Simulation summary

A Pb dopant on an In site (Pb_In) (5-fold site) in Mg3In2O6 (R3m) (1 in 6) was studied in r2SCAN+rVV10 (remark: doubtful: the moment doesn't fit the electron count, so bands are partly filled on this k-mesh), where its calculated largest energy gap near the Fermi level equals 1.132 eV and its calculated ε(lowest unoccupied) − ε(highest occupied) equals 0.000 eV. A Rh dopant on a Ti site (Rh_Ti) in Sn2TiO4 (P4_2/mbc) (1 in 4) was studied in DFT-LDA, where its calculated largest energy gap near the Fermi level equals 0.676 eV and its calculated ε(lowest unoccupied) − ε(highest occupied) equals 0.000 eV. Experiment gives Sn2TiO4 (P42/mbc) an optical gap of 1.5 eV (roughly, the onset of the photovoltage, at an unstated temperature, by surface photovoltage spectroscopy, on a powder). A Cd dopant on a Na site (Cd_Na) in CsNaSe (P4/nmm) (1 in 8) was studied in HSE06 hybrid DFT, where its calculated largest energy gap near the Fermi level equals 2.306 eV and its calculated ε(lowest unoccupied) − ε(highest occupied) equals 0.000 eV. A Se dopant on a S site (Se_S) (next to 1 Li) in K2Li2ThS4 (C2/m) (1 in 16) was studied in DD-r2SCANH, where its calculated largest energy gap near the Fermi level equals 4.439 eV and its calculated ε(lowest unoccupied) − ε(highest occupied) equals 4.439 eV. Na substituting for Eu in EuHBr (P4/nmm) (12.5% Na) was studied in HSE06 hybrid DFT, where its calculated largest energy gap near the Fermi level equals 2.197 eV, its calculated ε(lowest unoccupied) − ε(highest occupied) equals 0.000 eV, its total spin magnetic moment of the cell equals 48 μ_B and its largest atomic spin magnetic moment equals 6.755 μ_B. BiTeO4 (Cc) was studied in vdW-DF-cx, where its calculated largest energy gap near the Fermi level equals 2.561 eV and its calculated ε(lowest unoccupied) − ε(highest occupied) equals 2.561 eV. Rb2KAg3Sb2 (R-3m) was studied in DFT-LDA, where its calculated largest energy gap near the Fermi level equals 1.117 eV and its calculated ε(lowest unoccupied) − ε(highest occupied) equals 1.117 eV. Within HSE06 hybrid DFT, a Nb dopant on a W site (Nb_W) in HfWO5 (Cc) (1 in 4) is found to have a calculated largest energy gap near the Fermi level of 1.920 eV, a calculated ε(lowest unoccupied) − ε(highest occupied) of 1.868 eV, a total spin magnetic moment of the cell of 1 μ_B and a largest atomic spin magnetic moment of 0.677 μ_B. Within HSE06 hybrid DFT, AlB2P2As (Cmc21) is found to have a calculated largest energy gap near the Fermi level of 0.927 eV and a calculated ε(lowest unoccupied) − ε(highest occupied) of 0.927 eV. Within PBE0, the neutral O interstitial (O_i) in CsLiZrF6 (P312) (27-atom cell) is found to have a calculated largest energy gap near the Fermi level of 6.896 eV and a calculated ε(lowest unoccupied) − ε(highest occupied) of 6.896 eV. Within HSE12, B substituting for Ge in Ca2GeO4 (Fddd) (1 in 4) is found to have a calculated largest energy gap near the Fermi level of 3.745 eV, a calculated ε(lowest unoccupied) − ε(highest occupied) of 1.326 eV, a total spin magnetic moment of the cell of 1 μ_B and a largest atomic spin magnetic moment of 0.208 μ_B. Within evGW@r2SCAN, an As dopant on a S site (As_S) in SiSSe (C2/m) (25% As) is found to have a calculated largest energy gap near the Fermi level of 2.507 eV and a calculated ε(lowest unoccupied) − ε(highest occupied) of 2.507 eV. Within rVV10, W3MoS3Te5 (P1) is found to have a calculated largest energy gap near the Fermi level of 0.398 eV and a calculated ε(lowest unoccupied) − ε(highest occupied) of 0.398 eV. Within AM05, a neutral O self-interstitial (O_i) in Bi3TaO7 (C222_1) (44-atom cell) is found to have a calculated largest energy gap near the Fermi level of 2.546 eV and a calculated ε(lowest unoccupied) − ε(highest occupied) of 2.546 eV. Within HSE06 hybrid DFT, a neutral In self-interstitial (In_i) in InAlS3 (P6_3/mmc) (30-atom cell) is found to have a calculated largest energy gap near the Fermi level of 0.758 eV and a calculated ε(lowest unoccupied) − ε(highest occupied) of 0.000 eV. A neutral Ba self-interstitial (Ba_i) in Ba6SSe3Te2 (C2/m) (36-atom cell) was studied in HSE06 hybrid DFT, where its calculated largest energy gap near the Fermi level equals 2.348 eV and its calculated ε(lowest unoccupied) − ε(highest occupied) equals 0.000 eV. CdZn3O4 (I-42m) was studied in BEEF-vdW, where its calculated largest energy gap near the Fermi level equals 0.492 eV and its calculated ε(lowest unoccupied) − ε(highest occupied) equals 0.492 eV. Measurements on CdZn3O4 (alloy, P63mc) find a band gap of 2.46 eV (film, near-band-edge luminescence). Within PBEsol+SOC, LiCd2GaS4 (I-42m) is found to have a calculated largest energy gap near the Fermi level of 1.877 eV and a calculated ε(lowest unoccupied) − ε(highest occupied) of 1.877 eV. Within HSE06 hybrid DFT, In substituting for Hf (site 2 of 2) in Ba4Hf3S10 (I4/mmm) (1 in 6) is found to have a calculated largest energy gap near the Fermi level of 1.319 eV and a calculated ε(lowest unoccupied) − ε(highest occupied) of 0.000 eV. A Sn dopant on a Ta site (Sn_Ta) in Ba2BiTaO6 (R-3) (1 in 4) was studied in r2SCAN meta-GGA (remark: doubtful), where its calculated largest energy gap near the Fermi level equals 2.282 eV. In experiments on Ba2BiTaO6 (R-3), the band gap is 3.2 eV (film, 40 nm, optical absorption). Within SCAN0, a neutral Fr vacancy in FrPbF3 (R3c) (30-atom cell) is found to have a calculated largest energy gap near the Fermi level of 3.536 eV and a calculated ε(lowest unoccupied) − ε(highest occupied) of 0.000 eV. A neutral O vacancy (V_O) in Cd2OS (Cmc2_1) (32-atom cell) was studied in DD-RSH-CAM, where its calculated largest energy gap near the Fermi level equals 1.982 eV and its calculated ε(lowest unoccupied) − ε(highest occupied) equals 1.982 eV. Within HISS, RuAsP (P2/m) is found to have a calculated largest energy gap near the Fermi level of 0.913 eV and a calculated ε(lowest unoccupied) − ε(highest occupied) of 0.913 eV. In the lab, RuAsP (phase not stated) shows an optical gap of 0.8 eV (298 K, approximate, sintered powder, diffuse reflectance). RbGaBiH (P3m1) was studied in HSE06 hybrid DFT, where its calculated largest energy gap near the Fermi level equals 0.287 eV and its calculated ε(lowest unoccupied) − ε(highest occupied) equals 0.287 eV.